MgZnSe2 (Cm, No. 8)
functional: r2SCAN
unit-cell parameter a: 27.79 angstrom
cell length b: 4.100 angstrom
unit cell dimension c: 7.121 angstrom

Ta2Rh5Ni (Pbam, No. 55)
functional: r2SCAN
unit-cell parameter a: 5.412 angstrom
cell length b: 10.80 angstrom
unit cell dimension c: 3.850 angstrom

NiTaO4 (I41md)
functional: HSE06
unit-cell parameter a: 6.630 angstrom
unit cell dimension c: 5.819 angstrom
density: 7.884 g/cm^3
mean nearest-neighbour distance: 1.900 angstrom
shortest nearest-neighbor distance: 1.880 angstrom

Ba2Al (I4/mmm, No. 139)
functional: r2SCAN
unit-cell parameter a: 4.259 angstrom
unit cell dimension c: 15.05 angstrom

In2TiZnN (P4/mmm, No. 123)
functional: r2SCAN
unit-cell parameter a: 4.712 angstrom
unit cell dimension c: 3.985 angstrom
density: 6.697 g/cm^3
mean nearest-neighbour distance: 2.357 angstrom
average distance from In to its 2 nearest neighbors: 2.356 angstrom

MnIr2Co (P4/mmm)
functional: r2SCAN
remark: doubtful
unit-cell parameter a: 3.869 angstrom
unit cell dimension c: 3.553 angstrom

TiBiSe2 (P-6m2, No. 187)
functional: r2SCAN
unit-cell parameter a: 3.554 angstrom
unit cell dimension c: 9.006 angstrom

Ra2AuO3, (001) film, about 13 Å thick (on the ordered crystal's own axes)
functional: PBEsol
unit-cell parameter a: 3.854 angstrom
cell length b: 4.474 angstrom
mean nearest-neighbour distance: 2.298 angstrom
z_max − z_min of the atomic positions: 10.78 angstrom

W2SSeTe2 (P3m1, No. 156), P atom occupying a S lattice site (P_S), sublattice concentration 1/4
functional: r²SCAN+D3(BJ)
unit-cell parameter a: 3.386 angstrom
unit cell dimension c: 13.28 angstrom
average distance from the dopant site to its 3 nearest neighbors: 2.437 angstrom
relative change in mean atomic volume: -0.591 %

Y3RuI3 (P21/m, No. 11)
functional: r2SCAN
unit-cell parameter a: 8.797 angstrom
cell length b: 4.235 angstrom
unit cell dimension c: 12.29 angstrom

Sc5Si3 (P63/mcm), Ge substituting for Sc (8-fold site), 1 in 20
functional: r2SCAN
unit-cell parameter a: 7.908 angstrom
unit cell dimension c: 5.745 angstrom
average distance from the dopant site to its 8 nearest neighbors: 2.838 angstrom
relative change in mean atomic volume: -1.009 %

Zn2Sn2AsSb3 (C2, No. 5)
functional: r2SCAN
unit-cell parameter a: 13.86 angstrom
cell length b: 6.214 angstrom
unit cell dimension c: 6.205 angstrom

TiMo3S4Se4 (P3m1)
functional: r²SCAN+D3(BJ)
unit-cell parameter a: 3.271 angstrom
unit cell dimension c: 25.21 angstrom

InGa2Al3N6 (P31m, No. 157), Ge atom occupying a Ga lattice site (Ge_Ga), sublattice concentration 1/6
functional: r2SCAN
unit-cell parameter a: 5.558 angstrom
unit cell dimension c: 5.203 angstrom
average distance from the dopant site to its 4 nearest neighbors: 1.872 angstrom
relative change in mean atomic volume: 0.751 %

weberite (Na2MgAlF7)
functional: HSE06
unit-cell parameter a: 7.083 angstrom
cell length b: 10.02 angstrom
unit cell dimension c: 7.339 angstrom
observed: a = 7.05, b = 9.979, c = 7.297 Å (133 K, diffraction, on the paper's own axes)

Cd4FeOSe4 (I-4)
functional: r2SCAN
unit-cell parameter a: 9.121 angstrom
unit cell dimension c: 5.910 angstrom
density: 5.657 g/cm^3
mean nearest-neighbour distance: 2.330 angstrom
shortest nearest-neighbor distance: 2.213 angstrom

K5PdO2Br (P4/mmm, No. 123), Ca atom occupying a K lattice site (Ca_K) (10-fold site), sublattice concentration 1/20
functional: r2SCAN
unit-cell parameter a: 5.286 angstrom
unit cell dimension c: 8.974 angstrom
average distance from the dopant site to its 2 nearest neighbors: 2.157 angstrom
relative change in mean atomic volume: -0.423 %

Ge2As2Te5 (P-3m1), Mo substituting for Ge, 1 in 8
functional: r²SCAN+rVV10
unit-cell parameter a: 4.105 angstrom
unit cell dimension c: 16.81 angstrom
average distance from the dopant site to its 6 nearest neighbors: 2.814 angstrom
relative change in mean atomic volume: -0.556 %

TaGe (P213)
functional: r2SCAN
unit-cell parameter a: 5.109 angstrom

ScAlN2 (P2/m, No. 10), Si atom occupying an Al lattice site (Si_Al) (site 1 of 3), sublattice concentration 1/8
functional: r2SCAN
unit-cell parameter a: 5.309 angstrom
cell length b: 3.020 angstrom
unit cell dimension c: 10.12 angstrom
average distance from the dopant site to its 6 nearest neighbors: 2.063 angstrom
relative change in mean atomic volume: 0.906 %

AgCu (P4/mmm, No. 123)
functional: r2SCAN
unit-cell parameter a: 2.848 angstrom
unit cell dimension c: 17.72 angstrom
density: 9.903 g/cm^3
mean nearest-neighbour distance: 2.624 angstrom
shortest nearest-neighbor distance: 2.461 angstrom
observed: AgCu (amorphous): density 9.75 g/cm³ (metallic glass)

ilmenite-type ZnTiO3 (R-3), Mg substituting for Zn, 1 in 8
functional: HSE06
unit-cell parameter a: 5.064 angstrom
unit cell dimension c: 13.91 angstrom
average distance from the dopant site to its 6 nearest neighbors: 2.110 angstrom
relative change in mean atomic volume: -0.143 %

orthorhombic perovskite SrSnO3 (Pnma, No. 62), Rb atom occupying a Sr lattice site (Rb_Sr), sublattice concentration 1/8
functional: r2SCAN
unit-cell parameter a: 5.738 angstrom
cell length b: 8.106 angstrom
unit cell dimension c: 5.752 angstrom
average distance from the dopant site to its 8 nearest neighbors: 2.879 angstrom
relative change in mean atomic volume: 0.924 %

MgY2Rh3 (P-3m1, No. 164)
functional: r2SCAN
unit-cell parameter a: 4.691 angstrom
unit cell dimension c: 11.50 angstrom
density: 7.739 g/cm^3
mean nearest-neighbour distance: 2.810 angstrom
shortest nearest-neighbor distance: 2.760 angstrom